{"compound": "ilmenite-type LiNbO3", "space_group": "R-3", "system": "+2% biaxial strain in the (11-20) plane", "measured": "unstrained LiNbO3 (R-3): highest zone-centre phonon 738 cm⁻¹ (powder, Raman scattering)", "method": "PBEsol", "remark": "without LO-TO splitting", "ω_max(Γ) [cm^-1]": 771}
{"compound": "CoTa", "space_group": "Pm-3m", "method": "HSEsol", "remark": "not the ground state; without LO-TO splitting", "ω_max(Γ) [cm^-1]": 213}
{"compound": "MgPb6Se7", "space_group": "I4/mmm", "method": "PBEsol", "remark": "without LO-TO splitting", "ω_max(Γ) [cm^-1]": 247}
{"compound": "GeZr2O6", "space_group": "Cm", "method": "r2SCAN", "remark": "without LO-TO splitting", "ω_max(Γ) [cm^-1]": 790}
{"compound": "BiFeO3", "space_group": "Pm", "measured": "BiFeO3 (rhombohedral R3c): highest zone-centre phonon 525 cm⁻¹ (bulk sample, E mode, Raman spectroscopy)", "method": "CHGNet 0.3.0 (machine-learned potential)", "remark": "not the ground state; without LO-TO splitting", "ω_max(Γ) [cm^-1]": 481}
{"compound": "BiNa2CsBr6", "space_group": "R3", "system": "(0001) in-plane biaxial strain of +2.4%", "method": "r2SCAN", "remark": "without LO-TO splitting", "ω_max(Γ) [cm^-1]": 163}
{"compound": "W2IrNi", "space_group": "Pmm2", "system": "+1.5% uniaxial strain along [100]", "method": "HSE06", "remark": "without LO-TO splitting", "ω_max(Γ) [cm^-1]": 229}
{"compound": "SnPd2Cu", "space_group": "Fm-3m", "system": "in the HfPd2Sn lattice", "method": "r2SCAN", "remark": "without LO-TO splitting", "ω_max(Γ) [cm^-1]": 119}
{"compound": "orthorhombic RuB2", "system": "(100) in-plane biaxial strain of -0.5%", "method": "MACE-MPA-0 (machine-learned potential)", "remark": "without LO-TO splitting", "ω_max(Γ) [cm^-1]": 699}
{"compound": "AlGa2P2As", "space_group": "Cm", "system": "uniaxially strained by +0.8% along [100]", "method": "PBEsol", "remark": "without LO-TO splitting", "ω_max(Γ) [cm^-1]": 428}
{"compound": "AlIn2NSb2", "space_group": "P3m1", "method": "r2SCAN", "remark": "without LO-TO splitting", "ω_max(Γ) [cm^-1]": 687}
{"compound": "HgCdTe2", "space_group": "P-4m2", "method": "PBEsol", "remark": "without LO-TO splitting", "ω_max(Γ) [cm^-1]": 146}
{"compound": "La2GeSi", "space_group": "Pmc21", "method": "MACE-MPA-0 (machine-learned potential)", "remark": "without LO-TO splitting", "ω_max(Γ) [cm^-1]": 214}
{"compound": "Mo4N3", "space_group": "I4/mmm", "method": "HSE06", "remark": "without LO-TO splitting", "ω_max(Γ) [cm^-1]": 613}
{"compound": "ZnAgPd2", "space_group": "P4/mmm", "method": "HSE06", "remark": "without LO-TO splitting", "ω_max(Γ) [cm^-1]": 206}
{"compound": "Mg4SnS4Te", "space_group": "R3m", "method": "r2SCAN", "remark": "without LO-TO splitting", "ω_max(Γ) [cm^-1]": 356}
{"compound": "CuSiAsTe", "space_group": "R3m", "method": "HSE06", "remark": "without LO-TO splitting", "ω_max(Γ) [cm^-1]": 387}
{"compound": "rutile SnO2", "system": "(100) in-plane biaxial strain of -0.75%", "measured": "unstrained SnO2 (rutile, P42/mnm): highest zone-centre phonon 776 cm⁻¹ (B2g Raman)", "method": "HISS", "remark": "without LO-TO splitting", "ω_max(Γ) [cm^-1]": 820}
{"compound": "ScAgAlSn", "space_group": "Pmmm", "method": "PBEsol", "remark": "without LO-TO splitting", "ω_max(Γ) [cm^-1]": 268}
{"compound": "Na3O4F", "space_group": "I4/mmm", "method": "SevenNet-l3i5 (machine-learned potential)", "remark": "without LO-TO splitting", "ω_max(Γ) [cm^-1]": 1162}
{"compound": "BC8 Si", "system": "biaxially strained by +1.5% in the (110) plane, cell otherwise fixed", "measured": "unstrained Si (Fd-3m): highest zone-centre phonon 520.9 cm⁻¹ (Raman)", "method": "PBEsol", "remark": "without LO-TO splitting", "ω_max(Γ) [cm^-1]": 437}
{"compound": "Bi2STeCl2", "space_group": "P3m1", "system": "-1% uniaxial strain along [0001]", "method": "PET-MAD-S 1.6+D3(BJ) (machine-learned potential)", "remark": "without LO-TO splitting", "ω_max(Γ) [cm^-1]": 253}
{"compound": "B2NAs", "space_group": "P-4m2", "system": "at 5 GPa", "method": "r2SCAN", "remark": "without LO-TO splitting", "ω_max(Γ) [cm^-1]": 876}
{"compound": "GaCuBeSe3", "space_group": "Cm", "method": "HSE06", "remark": "without LO-TO splitting", "ω_max(Γ) [cm^-1]": 523}
{"compound": "Al2In2P3As", "space_group": "R3m", "method": "PET-OMAD-S (machine-learned potential)", "remark": "without LO-TO splitting", "ω_max(Γ) [cm^-1]": 426}
{"compound": "antiperovskite AuRb3O", "method": "PBEsol", "remark": "without LO-TO splitting", "ω_max(Γ) [cm^-1]": 181}
{"compound": "SnTe", "space_group": "Pnma", "system": "-3% biaxial strain in the (100) plane, other dimensions held", "method": "rVV10", "remark": "without LO-TO splitting", "ω_max(Γ) [cm^-1]": 124}
{"compound": "MgSiAs2", "space_group": "Pna21", "method": "r2SCAN+D3(BJ)", "remark": "without LO-TO splitting", "ω_max(Γ) [cm^-1]": 413}
{"compound": "AlInTe3", "space_group": "R3c", "method": "PBEsol", "remark": "without LO-TO splitting", "ω_max(Γ) [cm^-1]": 251}
{"compound": "Cd2OSe", "space_group": "P3m1", "system": "at 1 GPa", "method": "r2SCAN", "remark": "without LO-TO splitting", "ω_max(Γ) [cm^-1]": 418}
{"compound": "Al2B4N5P", "space_group": "R3", "method": "r2SCAN", "remark": "without LO-TO splitting", "ω_max(Γ) [cm^-1]": 1198}
{"compound": "Pt2IrCu3", "space_group": "P4/mmm", "method": "MACE-MPA-0 (machine-learned potential)", "remark": "without LO-TO splitting", "ω_max(Γ) [cm^-1]": 197}